Formula & Space group & Case & measured & Functional & Volume per atom [Å^3/atom] \\
\hline
MgZr$_{3}$As & #221 & - & - & WC & 25 \\
Pb$_{3}$Si$_{11}$ & #119 & - & - & PBEsol & 23 \\
Rb$_{2}$SrPb$_{2}$Se$_{4}$ & #12 & - & - & HSE06 & 36 \\
IrPtGe4 & P4/mmm & - & - & optB88-vdW & 19 \\
PbTiF6 & Fm-3m & - & - & r2SCAN & 20 \\
lithium peroxide & #136 & -0.8% uniaxial strain parallel to [100] & unstrained LiO (P63/mmc): volume 8.47 Å³/atom (diffraction) & BLYP & 10 \\
Ta$_{2}$VSiC$_{4}$ & #156 & - & - & r2SCAN & 13 \\
B$_{4}$NP$_{2}$As & #160 & - & - & PET-OMat-S (machine-learned potential) & 11 \\